First-principles data

We ran hybrid DFT (HSE06) on MgScPdSn (F-43m) and found that its calculated Eg is 0.0 eV.
When SnZr₂Mg (I4/mmm, no. 139) is calculated with DFT (r2SCAN), the e-ph resistivity at room temperature (I ∥ ab) is 13.20 μΩ cm, the phonon-limited resistivity along the c axis at room temperature is 58.44 μΩ cm, the λ is 0.252 and the electronic mean free path ℓ at room temperature is 10.06 nm.
Experiment gives NbLaO4 (C2/c) a volume of 13.85 Å³/atom (diffraction). When NbLaO₄ (P2/c, no. 13) is calculated with DFT (PBEsol), the mean atomic volume is 14 Å³/atom.
When Pt₂FeV (P4/mmm, no. 123) is calculated with PET-OMat-S (machine-learned potential), the K0 is 131 GPa.
When Mo₂WSSe₅ (Cm, no. 8) is calculated with BEEF-vdW, the enthalpy of formation is -0.6 eV atom⁻¹.
When Ir5RhSi4 (C2/m) is calculated with hybrid DFT (HSE06), the mean atomic volume is 14 Å³/atom.
We ran hybrid DFT (HSE06) on AlHf₄ (I4/m, no. 87) and found that its elastic tensor component C33 is 154.9 GPa, its elastic tensor component C44 is 87.19 GPa, its VRH Poisson's ratio is 0.271, its vL (polycrystal) is 3.978 km s⁻¹, its polycrystalline transverse sound velocity is 2.229 km s⁻¹ and its Debye temperature from elastic wave velocities is 266.5 K.
We ran PET-OMat-S (machine-learned potential) on Al₂Ga₃N₄P (Cm, no. 8) ((010)-plane biaxial strain: +1%) and found that its strain-induced change in total energy is 2.470 meV atom⁻¹ and its average in-plane stress (σxx + σyy)/2 (tensile > 0) is 2.993 GPa.
We ran PET-OMat-S (machine-learned potential) on ZnAuYLa (F4̄3m, no. 216) and found that its vL (polycrystal) is 3.337 km s⁻¹, its polycrystalline transverse sound velocity is 1.589 km s⁻¹ and its Debye temperature from elastic wave velocities is 181.4 K.
We ran HSE06+D3(BJ) on Pt₃Se₄Te₂ (P3m1, no. 156) and found that its wavenumber of the lowest-lying optical phonon at the Brillouin zone centre (negative if imaginary) is 43.71 cm⁻¹.
We ran DFT (r2SCAN) on Pb₂RbCsSTe₂ (Cm, no. 8) and found that its wavenumber of the lowest-lying optical phonon at the Brillouin zone centre (negative if imaginary) is 20.90 cm⁻¹, its orientationally averaged electronic relative permittivity εr,∞ is 6.100 and its orientationally averaged refractive index in the long-wavelength limit is 2.470.
We ran r²SCAN-L on Pd₄Rh₂La (I4/mmm, no. 139) and found that its mean atomic volume is 17 Å³/atom.
We ran MS0 on ZnMoNbTi (P4mm, no. 99) and found that its enthalpy of formation is -0.2 eV atom⁻¹.
We ran DFT (PBEsol) on Ga₂RhMg₃ (Immm, no. 71) and found that its mean atomic volume is 18 Å³/atom.
When Al₂CaO₄ (P2₁/m, no. 11) (uniaxially strained by +1.2% along [100]) is calculated with optB86b-vdW, the calculated lowest direct bandgap is 5.233 eV.
We ran DFT (PBEsol) on BiCuNa₂ (Cmcm, no. 63) (remark: without LO-TO splitting) and found that its maximum zone-center phonon frequency (no LO-TO splitting) is 223 cm⁻¹.
When ordered Sc₀.₅Ga₀.₅N (C2/m, no. 12) is calculated with rVV10 (remark: doubtful: it includes the strain energy of another functional's geometry), the enthalpy of formation is -1.0 eV atom⁻¹.
When ordered Cs₀.₅Rb₀.₅H₂P (Pm, no. 6) is calculated with hybrid DFT (HSE06), the electron band mass is 0.38 m₀.
We ran GFN1-xTB (tight binding) on SnSi₂Ge₃ (P3m1, no. 156) and found that its mean atomic volume is 25 Å³/atom.
When ordered In₀.₂Ga₀.₆Al₀.₂Sb (R3m, no. 160) ((0001)-plane biaxial strain: -2%) is calculated with HISS, the calculated lowest direct bandgap is 0.990 eV, the strain-induced change in total energy is 9.916 meV atom⁻¹ and the average in-plane stress (σxx + σyy)/2 (tensile > 0) is -2.768 GPa.
When SnCdCa (P6₃mc, no. 186) is calculated with rMS-RPBEl, the D(E) averaged from about 0.2 eV below to about 0.2 eV above EF is 0.123 states/eV per atom.
We ran DFT (r2SCAN) on AlScCu₂Se₄ (I4̄2m, no. 121) (remark: without LO-TO splitting) and found that its maximum zone-center phonon frequency (no LO-TO splitting) is 352 cm⁻¹.
We ran DFT (r2SCAN) on ordered Cd₀.₄Zn₀.₆S (I4̄m2, no. 119) (remark: without LO-TO splitting) and found that its maximum zone-center phonon frequency (no LO-TO splitting) is 324 cm⁻¹.
We ran hybrid DFT (HSE06) on Co₂CuAgO₄ (P6̄m2, no. 187) (remark: doubtful) and found that its reciprocal of the direction-averaged inverse hole effective mass is 7.203 m₀.